Computed values

CoNi2Si6 in Immm was studied in PW91, where its average volume per atom equals 13.2 Å³ per atom.
Sn4S5Se3 in Cm was studied in PBEsol, where its average volume per atom equals 24.4 Å³ per atom.
Within vdW-DF-cx, beta-MgCl₂ in P3̄m1 is found to have an average volume per atom of 22.6 Å³ per atom. Measurements on MgCl2 (P-3m1) find a volume of 22.68 Å³/atom (diffraction).
TaS₂ in R3̄m was studied in PBE+D3(BJ), where its average volume per atom equals 19.0 Å³ per atom. In experiments on TaS2 (Fmm2), the volume is 35.06 Å³/atom (diffraction).